DFT results

Q: What does SevenNet-0 (machine-learned potential) give for Na6PBi (R-3m, No. 166) (+3.6% (0001) biaxial strain)?
A: The average volume per atom is 26.9 Å3/atom.

Task: estimate the LDA result for B2 PtAl (Pm-3m, No. 221) (+1.5% (001) biaxial strain).
Answer: electronic density of states near the Fermi level (within about 0.2 eV) 0.343 states/eV per atom, E_strained − E_unstrained 1.304 meV atom⁻¹ and avg. in-plane stress (+ = tension) 0.155 GPa

Q: What does PW91 give for NiAl2 (P-3m1, No. 164) (under uniaxial strain of -2.4% in the [0001] direction)?
A: The computed E_gap is 0.00 eV.

Task: estimate the GGA-PBE result for W2MoO9 (Cmmm) (+2% uniaxial strain along [100], other dimensions held) (remark: doubtful: the gap is so narrow that the bands may be inverted).
Answer: harmonic average of the effective mass of holes over crystal directions 1.993 m0

Task: estimate the r²SCAN result for Ba2SbNbO6 (Amm2, No. 38).
Answer: ΔH_f -2.68 eV/atom

Task: estimate the r²SCAN result for HfTi2VO8 (P2, No. 3) (remark: doubtful: the gap is so narrow that the bands may be inverted).
Answer: harmonic average of the effective mass of holes over crystal directions 1.514 m0

Q: What does GGA-PBEsol give for ordered In1.5Al0.5PBi (R3m, No. 160)?
A: The bulk modulus B_0 is 48 GPa.

Q: What does SevenNet-0+D3(BJ) (machine-learned potential) give for ordered Hf0.5Zr0.5S2 (I-4m2, No. 119)?
A: The C44 is 18.73 GPa.

Q: What does r²SCAN give for CsInNb2O7 (P4/mmm, No. 123) (constrained to the CsLaNb2O7 lattice)?
A: The ⟨d_NN⟩ is 2.105 Å and the avg. NN distance at the In site (12 neighbors) is 2.654 Å.

Q: What does PBE+D3 give for InGa2SbAs2 (P3m1) (remark: doubtful)?
A: The electronic density of states near the Fermi level (within about 0.2 eV) is 0.032 states/eV per atom.

Task: estimate the GGA-PBEsol result for Ru2MnPt3Ni2 (Cmmm, No. 65).
Answer: net magnetic moment μ 0.32 μB per atom

Task: estimate the HSE result for W3SnSe6Te2 (P-6m2, No. 187).
Answer: computed E_gap 0.00 eV

Q: What does PET-MAD-S 1.6 (machine-learned potential) give for BaHgF4 (R-3m, No. 166)?
A: The bulk modulus B_0 is 72 GPa.

Task: estimate the CHGNet 0.3.0 (machine-learned potential) result for 4H-SiC (pressurized to 5 GPa).
Answer: average volume per atom 10.3 Å3/atom
In experiments on SiC (27-layer polytype, R3m) at ambient pressure, the volume is 10.34 Å³/atom (diffraction).

Q: What does r²SCAN give for CdSiO3 (C2/m, No. 12) (pressurized to 6 GPa)?
A: The computed smallest direct gap is 2.155 eV.
In the lab, CdSiO3 (P21/c) at ambient pressure shows a band gap of 5.1 eV (powder, 10 K, synchrotron UV-VUV luminescence excitation edge).

Q: What does r²SCAN give for RbV3O6F (R-3, No. 148)?
A: The computed k-mesh bandgap (can be wider than the actual bandgap, values under 0.1 eV given as 0) is 0.33 eV.

Q: What does revTPSS give for Hf2AuAl3 (R-3m, No. 166) (+2.4% (11-20) biaxial strain)?
A: The electronic density of states near the Fermi level (within about 0.2 eV) is 0.686 states/eV per atom.

Q: What does GGA-PBEsol give for NiCuAl2 (P4/mmm, No. 123)?
A: The min. optical phonon freq. at Γ (imag. as negative) is 152.4 cm⁻¹.

Q: What does TPSS give for TeCrO6 (Amm2, No. 38) (constrained to the WCrO6 lattice)?
A: The electronic density of states near the Fermi level (within about 0.2 eV) is 0.173 states/eV per atom.

Q: What does GGA-PBE give for TiTa8AlC6 (P-6m2, No. 187) (under uniaxial strain of -1% in the [11-20] direction)?
A: The uniaxial normal stress (compression negative) is -3.333 GPa.

Task: estimate the MACE-MPA-0 (machine-learned potential) result for TaRu (P4/mmm, No. 123) (-1% (001) biaxial strain).
Answer: average volume per atom 15.9 Å3/atom
In the lab, unstrained TaRu (P4/mmm) shows a volume of 15.37 Å³/atom (diffraction).

Q: What does GGA-PBE give for MgPbTi2O6 (I4mm, No. 107)?
A: The ΔH_f is -2.56 eV/atom.

Q: What does GGA-PBE give for Ta3VO10 (Cm, No. 8)?
A: The ΔH_f is -2.65 eV/atom.

Task: estimate the GGA-PBE result for Ga2S2Se (Imm2, No. 44) (+2.4% (100) biaxial strain, out-of-plane dimension fixed).
Answer: min. optical phonon freq. at Γ (imag. as negative) 43.90 cm⁻¹